## tetragonal Al1 As3 B2 (I$\bar{4}$m2), at a pressure of 2.5 GPa
GGA-PBEsol results
remark: doubtful: two programs disagree under PBEsol
lattice thermal conductivity along the c axis at 300 K: 54.58 W/(m K)

## MgZnSe2 (Pmc21)
PET-MAD-S 1.6 (machine-learned potential) results
shear modulus (Hill average): 21.72 GPa
Young's modulus (Hill average): 57.40 GPa
Poisson's ratio (Hill average): 0.321
longitudinal speed of sound in a polycrystal: 4.436 km/s
transverse speed of sound in a polycrystal: 2.277 km/s
elastic Debye temperature: 261.3 K

## cubic Ba2 In1 O6 Ru1 (Fm$\bar{3}$m), +0.5% biaxial strain parallel to (111)
r²SCAN results
remark: not the ground state
largest spin moment on one atom: 1.762 μB
energy relative to the unstrained cell: 0.625 meV/atom
mean in-plane stress, positive in tension: 1.438 GPa

## orthorhombic Hg3 K3 Rb3 Se1 Te2 (Imm2)
r2SCAN+D4 results
remark: doubtful
mean electron effective mass: 0.46 electron masses

## monoclinic Pt1 Se6 Sn1 V1 (Cm)
HSE06+D3(BJ) results
volume: 20.9 Å³ per atom

## trigonal Cd1 Se1 Te1 Zn1 (P3m1), -4.5% biaxial strain parallel to (0001)
HSE results
strain normal to the (0001) plane: 3.045 %

## ilmenite CdSnO3 (R-3)
r²SCAN results
lattice constant a: 5.476 Å
lattice constant c: 15.02 Å
density: 7.129 g/cm³
mean distance to the nearest neighbour: 2.087 Å
shortest distance from Sn to its first shell of neighbours: 2.051 Å
longest distance from Sn to its first shell of neighbours: 2.113 Å
measured: a = 5.453, c = 14.96 Å (ilmenite, 298 K); CdSnO3 (perovskite type, Pnma): density 7.615 g/cm³ (X-ray cell volume)

## antiperovskite Ca$_3$SnO (Pm$\bar{3}$m), +1.5% biaxial strain parallel to (111)
rSCAN results
remark: doubtful: the gap is so narrow that the bands may be crossed or inverted
computed smallest direct gap: 0.103 eV

## rhombohedral As4 Ga1 In4 Sb1 (R3m)
r2SCAN+D4 results
formation energy: -0.35 eV per atom

## cubic C1 O3 Ta4 (Pm$\bar{3}$m)
TM results
remark: doubtful: the cell and its end members may not have kept one structure
energy of mixing from TaC and TaO in the Fm-3m structure: -35.65 meV/atom

## Ba4SiGeO8 (Pmn21)
GGA-PBEsol results
static dielectric constant: 18.8

## trigonal Cl1 F2 Na3 (P$\bar{3}$m1)
SOGGA11 results
computed smallest direct gap: 5.261 eV

## tetragonal Ba1 Fe2 N1 Si2 (I4/mmm)
GGA-PBEsol results
bulk modulus: 126 GPa

## tetragonal B1 Cu3 S4 (I$\bar{4}$2m)
MACE-MPA-0 (machine-learned potential) results
remark: without LO-TO splitting
highest zone-center phonon frequency: 510 cm⁻¹

## orthorhombic B1 C1 Fe2 (Amm2)
GGA-PBEsol results
formation energy: -0.02 eV per atom

## B2 CoHf (Pm-3m)
GGA-PBEsol results
volume: 15.1 Å³ per atom
measured: volume 15.84 Å³/atom (diffraction)

## rhombohedral Mg2 S3 Te2 Zn3 (R3m), -1% strain applied along the [1$\bar{1}$00] axis
CAM-B3LYP results
remark: doubtful: the k-mesh, or the interpolation on it, may be too coarse
computed smallest direct gap: 4.900 eV

## tetragonal Mo1 Nb1 Pd1 (P4/nmm), -2% biaxial strain parallel to (001)
HSE results
remark: without LO-TO splitting
highest zone-center phonon frequency: 289 cm⁻¹

## tetragonal Hf1 Ir6 Ru1 (P4/mmm)
HSE results
density of states within about 0.2 eV of the Fermi level: 0.611 states/eV per atom

## CuAu-I ordered In$_{0.5}$Ga$_{0.5}$As, +2% strain applied along the [001] axis
r²SCAN results
lattice constant a: 4.128 Å
lattice constant c: 6.036 Å
density: 5.398 g/cm³
mean distance to the nearest neighbour: 2.524 Å
shortest distance from In to its first shell of neighbours: 2.629 Å
longest distance from In to its first shell of neighbours: 2.629 Å

## trigonal Ga2 Sr1 Y1 Zn2 (P$\bar{3}$m1)
PET-OMat-S (machine-learned potential) results
shear modulus (Hill average): 32.79 GPa
Young's modulus (Hill average): 79.11 GPa
elastic constant C11: 114.3 GPa
elastic constant C12: 13.36 GPa
elastic constant C13: 23.23 GPa
elastic constant C33: 65.15 GPa

## BaPO3 (Fm-3m)
HSE12s results
computed smallest direct gap: 3.290 eV

## monoclinic Ag1 Cs1 O2 (C2/c)
AM05 results
remark: doubtful
hole mass (harmonic mean over directions): 2.947 m_e

## MgBe2Sb2 (P-3m1)
PET-OMat-S (machine-learned potential) results
remark: doubtful: the cell is unstable against strain in DFT
elastic constant C11: 97.61 GPa
elastic constant C12: 39.85 GPa
elastic constant C13: 34.64 GPa
elastic constant C33: 93.10 GPa
elastic constant C44: -25.71 GPa

## tetragonal Ga1 Pd1 Y2 (P4/mmm)
MS2 results
volume: 21.9 Å³ per atom

## rhombohedral As2 B5 P2 Sb1 (R3m)
revTPSS results
volume: 13.7 Å³ per atom

## Mg2SiO4 (I-42d)
SevenNet-0 (machine-learned potential) results
volume: 11.7 Å³ per atom
measured: Mg2SiO4 (Pnma): volume 10.34 Å³/atom (296 K, diffraction)

## cubic Ca3 Zn1 (Pm$\bar{3}$m), lattice parameters set to Ca$_3$Mg values
GGA-PBEsol results
remark: doubtful
lowest optical phonon at the zone centre (negative if imaginary): 15.47 cm⁻¹

## orthorhombic Mg2 O1 S1 (Pmmn), +1.6% biaxial strain in (001), no Poisson relaxation
DD-PBE0 results
computed band gap: 4.66 eV

## monoclinic Ag1 Pd1 Zn3 (C2/c)
r²SCAN results
shortest distance from Zn to its first shell of neighbours: 2.618 Å
longest distance from Zn to its first shell of neighbours: 3.048 Å

## InAl4AsSb4 (R3m), +1.5% uniaxial strain along [11-20]
SOGGA results
volume: 28.9 Å³ per atom

## tetragonal Cu2 Ge1 Te4 Zn1 (I$\bar{4}$), -1.5% biaxial strain in (001), no Poisson relaxation
r²SCAN results
energy relative to the unstrained cell: 4.774 meV/atom
mean in-plane stress, positive in tension: -1.942 GPa